Calculations on tetragonal WO3 (P4/ncc, tetragonal) (+2.4% uniaxial strain parallel to [100]) with GGA-PBEsol yield a volume per atom of 14 Å^3/atom. Measurements on unstrained WO3 (P4/ncc) find a volume of 13.74 Å³/atom (diffraction).
Calculations on NbSnS2Se2 (P-3m1, trigonal) with rVV10 yield a density of 5.196 g/cm3, a mean nearest-neighbour (NN) spacing of 2.631 Å, a unit-cell parameter a of 3.649 Å, a c of 12.02 Å and a ⟨d_NN⟩ (Nb site, 6-fold coordination) of 2.661 Å.
With GGA-PBEsol, we obtain for KCu4S3 (P4/mmm) a volume per atom of 17 Å^3/atom.
With GGA-PBEsol, we obtain for IrCoZn6 (Pmm2, orthorhombic) a frequency of the lowest Γ-point optical mode (negative values denote imaginary frequencies) of 75.33 cm-1.
Calculations on Fe3PtPdNi7 (Fmmm) (Fmmm order with 80% unlike pairs) with EAM (force field) yield a relative energy vs. Pmm2 ordering of 4.042 meV per atom.
With r²SCAN, we obtain for W2CoAl3 (R-3m, rhombohedral) a density of 10.38 g/cm3, a mean nearest-neighbour (NN) spacing of 2.483 Å, a unit-cell parameter a of 4.981 Å, a c of 11.34 Å and a ⟨d_NN⟩ (W site, 16-fold coordination) of 2.885 Å.
Calculations on ZrMn2Zn3 (P4/mmm, tetragonal) ((001) biaxial strain, ε_∥ = -3%, ε_⊥ = 0) with PET-OMat-S (machine-learned potential) yield an E_strain of 17.80 meV per atom and a mean in-plane stress σ_∥ (positive = tensile) of -6.629 GPa.
With r²SCAN, we obtain for MoCo5Si4 (P4/mmm, tetragonal) (remark: doubtful; without LO-TO splitting) a top zone-centre optical mode of 452 cm-1.
Calculations on Li2MgBr4 (Cmmm) (+1.6% uniaxial strain along [010], other dimensions held) with HSE06+BSE yield a 589 nm refractive index with excitonic contributions included of 2.020.
Calculations on La2MnPt3As4 (P-4m2, tetragonal) (ferromagnetic configuration) with SCAN+rVV10 yield a calculated bandgap energy of 0.0 eV.
With MACE-MPA-0 (machine-learned potential), we obtain for Cd5MgS5Te (P3m1, trigonal) a frequency of the lowest Γ-point optical mode (negative values denote imaginary frequencies) of 21.70 cm-1.
Calculations on Mn2Ir4TlAl (P4/mmm, tetragonal) with GGA-PBEsol (remark: not the ground state) yield a density of 16.01 g/cm3, a mean nearest-neighbour (NN) spacing of 2.619 Å, a unit-cell parameter a of 4.050 Å, a c of 7.020 Å and a ⟨d_NN⟩ (Tl site, 8-fold coordination) of 2.815 Å.
Calculations on Cs4BiSbO5 (Cm, monoclinic) with GGA-PBEsol yield an E_f of -1.5 eV atom⁻¹.
With GW (G0W0 from HSE06), we obtain for Pb5ZnSe6 (C2/m, monoclinic) (+2% uniaxial strain parallel to [001]) a calculated bandgap energy of 1.0 eV.
With rVV10, we obtain for C8H8O2Se2 (P-1, triclinic) a volume per atom of 11 Å^3/atom.
With HSE, we obtain for Gd2Pd6In (P-3m1) (-1.5% uniaxial strain along [0001]) a magnetization M of 1.6 μB/atom.
With r²SCAN, we obtain for ZrNbPd12Sb2 (I4/mmm) (+1.6% uniaxial strain along [100], other dimensions held) a density of states within about 0.4 eV of the Fermi energy of 0.466 states/eV per atom, an E_strain of 2.777 meV per atom and a σ (uniaxial, tension positive) of 3.433 GPa.
Calculations on Al4SiO8 (C2/m, monoclinic) (under biaxial strain of -2.4% in the (001) plane) with HSE06+BSE yield an E_B of the lowest-lying direct exciton of 0.679 eV and a 589 nm refractive index with excitonic contributions included of 1.732. Measurements on unstrained Al4SiO8 (2:1 mullite, Pbam) find a refractive index of 1.66 (approximate average index).
With r2SCAN+D3(BJ), we obtain for CuO2 (I41/amd, tetragonal) a density of states within about 0.2 eV of the Fermi energy of 0.742 states/eV per atom and an energy relative to the Cmcm phase of -10.72 meV per atom.
Calculations on V5MnFe4 (P4/mmm, tetragonal) with AM05 yield a calculated bandgap energy of 0.0 eV.
With SCAN, we obtain for In3Cu2Co2Sb3 (P3m1) (remark: doubtful: it includes the strain energy of another functional's geometry) an E_f of 0.0 eV atom⁻¹.
With PET-OMat-S (machine-learned potential), we obtain for LuPt2Ni (P4/mmm, tetragonal) (remark: without LO-TO splitting) a top zone-centre optical mode of 178 cm-1.
With HSE, we obtain for CdSnP2 chalcopyrite (under biaxial strain of -1.5% in the (001) plane) a calculated bandgap energy of 1.3 eV. In the lab, unstrained CdSnP2 (I-42d) shows a band gap of 1.17 eV.
Calculations on K4CdCl6 (R-3c, rhombohedral) (under biaxial strain of +3% in the (0001) plane) with MACE-MPA-0 (machine-learned potential) yield an E_strain of 5.123 meV per atom and a mean in-plane stress σ_∥ (positive = tensile) of 0.853 GPa.
Calculations on beta-HgS (F-43m) (+3.6% uniaxial strain along [110]) with LDA yield a volume per atom of 25 Å^3/atom. In the lab, unstrained HgS (F-43m) shows a volume of 25.05 Å³/atom (diffraction).
Calculations on Al2Se3S2 (Cm) (-1% uniaxial strain along [010]) with GGA-PBEsol yield a volume per atom of 22 Å^3/atom.
Calculations on C4H12Br4FeN (F-43m, cubic) with r2SCAN+D3(BJ) yield a reciprocal of the direction-averaged inverse hole effective mass of 1.181 mₑ and a largest atomic spin magnetic moment of 3.860 μ_B.
With HSE, we obtain for Lu3NbO7 (Cmcm, orthorhombic) (at the lattice parameters of La3NbO7) a calculated bandgap energy of 4.1 eV. In experiments on unstrained Lu3NbO7 (alloy, Fm-3m), the band gap is 3.8 eV (absorption edge in optical transmission).
With GGA-PBEsol, we obtain for Ba2SrIrSe6 (Fm-3m, cubic) (remark: doubtful: a missing or small moment may come from starting with too little spin, or none) a density of states within about 0.2 eV of the Fermi energy of 1.320 states/eV per atom.
Calculations on BeHg2ZnTe4 (R3m) with GGA-PBEsol yield an arithmetic mean of the Voigt and Reuss shear moduli of 18.10 GPa, a Young's modulus (Voigt–Reuss–Hill average) of 48.06 GPa, an elastic modulus C11 of 69.55 GPa, an elastic modulus C12 of 31.94 GPa, an elastic modulus C13 of 31.67 GPa and an elastic modulus C33 of 91.25 GPa.
With GGA-PBEsol, we obtain for ordered Hf0.25Ti0.75O2 (Cm, monoclinic) (under biaxial strain of -2% in the (001) plane) a calculated bandgap energy of 2.3 eV.
Calculations on PbCd4S3Te2 (I4/mmm, tetragonal) with MACE-MPA-0 (machine-learned potential) yield an E_f of -0.4 eV atom⁻¹.